First-principles data

ZnZrN2 (I-42d) by DFT (r2SCAN) → volume per atom 13.7 A^3/atom
monoclinic ZrWSe2Te2 (P2/m) by r2SCAN+rVV10 → volume per atom 25.2 A^3/atom
orthorhombic Al2PSbO8 (Cmmm) by DFT (r2SCAN) → volume per atom 9.1 A^3/atom
orthorhombic ScSbGa2O6 (Pcc2) by HSEsol+SOC → volume per atom 12.3 A^3/atom
monoclinic Hf2Zr4B3C (C2) by PET-OMAD-S (machine-learned potential) → volume per atom 16.3 A^3/atom
hexagonal AgCu (P63/mmc) by SCAN → volume per atom 16.2 A^3/atom
cubic NaCaP (F-43m) by DFT (LDA) → volume per atom 24.1 A^3/atom
hexagonal TaN (P-62m) by HISS → volume per atom 11.2 A^3/atom; vs lab value: volume = 11.34 Å³/atom (diffraction)
Mg2GeSe4 (I-42m) by r2SCAN+SOC → volume per atom 27.7 A^3/atom
tetragonal Cu2Co2PtNi (P4/mmm), (001) biaxial strain, ε = -0.5% by SevenNet-l3i5 (machine-learned potential) → volume per atom 12.2 A^3/atom
orthorhombic GaAl2Sb3 (Imm2) by DFT (PBEsol) → volume per atom 29.1 A^3/atom
triclinic Mg5ZnS2Se2Te2 (P1) by DFT (r2SCAN) → volume per atom 26.5 A^3/atom
trigonal La3LuO6 (P3m1), +1.2% [0001] uniaxial strain by PET-OMat-S (machine-learned potential) → volume per atom 15.7 A^3/atom
orthorhombic MgScTiCSn (Pmmm), +2.25% [010] uniaxial strain by DFT (r2SCAN) → volume per atom 17.1 A^3/atom
tetragonal AlBN2 (P-4m2), (110) biaxial strain, ε = +1.5% by TM → volume per atom 8.2 A^3/atom
tetragonal BeMgCd2Se4 (P-42m) by DFT (r2SCAN) → volume per atom 24.9 A^3/atom
monoclinic Zr3TiAu4Al4 (C2/m) by DFT (PBEsol) → volume per atom 17.4 A^3/atom
orthorhombic SbNbO4 (Cmc21), (001) biaxial strain, ε = +1.6% by DFT (r2SCAN) → volume per atom 14.2 A^3/atom; vs lab value: unstrained SbNbO4 (Pna21): volume = 13.47 Å³/atom (diffraction)
cubic HgZn3S4 (P-43m) by PET-OMAD-S (machine-learned potential) → volume per atom 20.6 A^3/atom
Na2ScSbTe4 (P2/m) by MS0 → volume per atom 30.3 A^3/atom
orthorhombic Sn2Se (Cmcm), 2 GPa by r2SCAN+rVV10 → volume per atom 30.4 A^3/atom
BeZnTe2 (R3m) by DFT (r2SCAN) → volume per atom 25.6 A^3/atom
monoclinic Lu6N3S2O (C2/m) by r2SCAN+rVV10 → volume per atom 15.0 A^3/atom
tetragonal CrCo5 (P4/mmm) by MEAM (force field) → volume per atom 11.2 A^3/atom